Simulation summary

At the MACE-MPA-0 (machine-learned potential) level, Cd1 Mg1 O3 Zn1 (P3m1) shows a V/N of 13.8 Å3/atom.
At the SevenNet-0 (machine-learned potential) level, Ge1 O6 Si2 (C2) shows a V/N of 13.7 Å3/atom.
According to DFT (r2SCAN), Ba1 Pb3 (R-3m) (biaxially strained by -0.75% in the (0001) plane) has a V/N of 34.0 Å3/atom.
At the DFT (PBEsol) level, rock-salt ScP (at 4 GPa) shows a V/N of 17.5 Å3/atom. As measured, ScP (Fm-3m) at ambient pressure has a volume of 18.74 Å³/atom (diffraction).
According to PET-OMat-S (machine-learned potential), H3 Ru1 (R-3c) has a V/N of 6.4 Å3/atom.
At the SevenNet-0 (machine-learned potential) level, BiFe2SbO6 (Cm) (-1% biaxial strain in the (100) plane) shows a V/N of 14.0 Å3/atom.
According to PET-OMat-S (machine-learned potential), akimotoite (MgSiO3) (R-3) has a V/N of 9.1 Å3/atom. In the lab, MgSiO3 (R-3) shows a volume of 8.75 Å³/atom (diffraction).
According to PBEsol+D4+SOC, anti-Ruddlesden-Popper Ca4Sb2O (I4/mmm) has a V/N of 24.4 Å3/atom. Experimentally, it has a volume of 25.53 Å³/atom (diffraction).
According to DFT (PBE), HfZr5N6 (P-6m2) (+2.4% biaxial strain in the (11-20) plane) has a V/N of 12.5 Å3/atom.
At the MACE-MPA-0+D3(BJ) (machine-learned potential) level, ZrSn3S8 (C2/m) (+0.5% uniaxial strain along [010]) shows a V/N of 22.2 Å3/atom.
According to DFT-LDA, beta-TiPt has a V/N of 15.1 Å3/atom. In experiments on TiPt (Pm-3m), the volume is 16.26 Å³/atom (diffraction).
At the DFT (PBEsol) level, LuB6 (Pm-3m) shows a V/N of 9.5 Å3/atom.
At the WC level, L11 PtCu (R-3m) (at 12 GPa) shows a V/N of 12.9 Å3/atom.
At the DFT (PBEsol) level, Ge1 Mo1 (P213) shows a V/N of 15.1 Å3/atom.
According to PET-OMAD-S (machine-learned potential), Al3 C5 Hf3 (P63/mmc) (biaxially strained by -0.5% in the (0001) plane) has a V/N of 11.7 Å3/atom.
At the PET-OMat-S+D3(BJ) (machine-learned potential) level, ordered CdTe0.75Se0.25 (P-43m) shows a V/N of 33.2 Å3/atom.
At the DFT-LDA level, C2 Ta1 V1 (P63mc) shows a V/N of 11.7 Å3/atom.
According to PET-MAD-S 1.6 (machine-learned potential), Ba1 O6 Sn1 Zr2 (P4/mmm) has a V/N of 14.6 Å3/atom.
According to DFT (r2SCAN), Nb2SnC MAX phase has a V/N of 15.9 Å3/atom.
According to rigid-ion Morse (force field), ordered Sn0.5Ge0.5O2 (P21/c) (biaxially strained by +1% in the (001) plane) has a V/N of 10.8 Å3/atom.
At the DFT-LDA level, Ni1 Si1 (Pmmn) (uniaxially strained by -1.2% along [010]) shows a V/N of 11.0 Å3/atom. Experiment gives unstrained Ni1 Si1 (Pnma) a volume of 12.10 Å³/atom (diffraction).
At the CHGNet 0.3.0 (machine-learned potential) level, bcc Ta shows a V/N of 18.4 Å3/atom. When it is measured, the volume is 18.01 Å³/atom (diffraction).
At the AM05 level, ZrTiO4 (I-4m2) (+1.5% biaxial strain in the (001) plane) shows a V/N of 13.0 Å3/atom.
According to MACE-MPA-0 (machine-learned potential), Co1 Ni1 O6 Ti2 (R3) (uniaxially strained by +1.5% along [0001]) has a V/N of 10.6 Å3/atom.